BiMg3Al5Te9 (space group P1) was studied in hybrid DFT (HSE06), where its calculated band gap Eg equals 2.10 eV. Within HSEsol, In32Sb2Te15S31 (space group Pmm2) is found to have an enthalpy of formation of -0.54 eV atom⁻¹. Sr3HgSnS4F4 (space group C2221) was studied in hybrid DFT (HSE06), where its calculated minimum direct band gap equals 2.69 eV and its calculated E_gap with SO coupling equals 2.67 eV. Within DFT (r2SCAN), a (221) slab of Cr3B2 (space group P4/mbm) is found to have a specific surface energy of 3.26 J/m^2. Within DFT (r2SCAN), Au2MoTi2 (space group I4/mmm) is found to have a calculated band gap Eg of 0.00 eV. Sc3AsSe3 (space group Pm-3m) was studied in hybrid DFT (HSE06), where its calculated minimum direct band gap equals 0.21 eV and its calculated E_gap with SO coupling equals 0.00 eV. Within DFT (r2SCAN), Ga7Pt6Na4 (space group Im-3m) is found to have an enthalpy of formation of -0.38 eV atom⁻¹. Within G0W0 from r²SCAN, Al2Ge5O13 (space group C2/c) (gap: G0W0) is found to have a minimum vertical gap from one-shot GW before the excitonic correction of 5.75 eV. Within DFT (r2SCAN), Ag2CsTe2 (space group P4/mmm) (no spin) is found to have an enthalpy of formation of -0.50 eV atom⁻¹. Within r²SCANh, ReW7Ca7RbO32 (space group P2) is found to have an enthalpy of formation of -2.72 eV atom⁻¹. SnAs (space group Pbam) was studied in r²SCAN+rVV10, where its enthalpy of formation equals -0.05 eV atom⁻¹. Within DFT-PBEsol, a (114) slab of AlNiCu2 (space group I4/mmm) (no spin) is found to have an E_vac − EF of 4.69 eV. ScCoGa5 (space group P4/mmm) was studied in DFT (r2SCAN), where its enthalpy of formation equals -0.44 eV atom⁻¹. Ba2TeSe (space group R-3m) was studied in r²SCAN+rVV10, where its net spin moment equals 0.00 μB per atom. Within DFT (r2SCAN), a (001) slab of Be4Au3Pd2Rh (space group Amm2) (remark: on the RhAu side of (001), next to Au and Rh) is found to have a r2SCAN final-state (FS) energy of H2 split into neighbouring adsorbates of -0.69 eV. A (01-14) slab of PtY6Te5 (space group P-3m1) was studied in DFT (r2SCAN), where its r2SCAN molecular adsorption energy of H2 equals -0.16 eV. Ag32TlLi7F40 (space group P1) was studied in DFT (r2SCAN), where its net spin moment equals 0.00 μB per atom. La2YB3O9 (space group C2/c) was studied in PBEsol ΔSCF, scaled to measurement, where its predicted lowest Ce³⁺ 4f → 5d excitation energy equals 3.52 eV. In3AsS3 (space group R-3m) was studied in r²SCAN+rVV10, where its V/N equals 24.0 Å^3/atom. A (10-12) slab of Ca2BaH6 (space group P-62m) was studied in DFT (r2SCAN), where its specific surface energy equals 0.48 J/m^2. A (11-1) slab of InK3O3 (space group C2/m) was studied in DFT (r2SCAN) (remark: on (11−1), next to K and O), where its r2SCAN final-state (FS) energy of H2 split into neighbouring adsorbates equals -0.64 eV. Within DFT (r2SCAN), a (132) slab of Mo2W3Nb (space group Imma) is found to have a specific surface energy of 3.21 J/m^2. Co2YSi3 (space group P-3m1) was studied in DFT (r2SCAN), where its rigidity modulus equals 77 GPa and its E equals 196 GPa. Within DFT (r2SCAN), ThAl2SrO6 (space group Cmcm) is found to have a V/N of 10.8 Å^3/atom.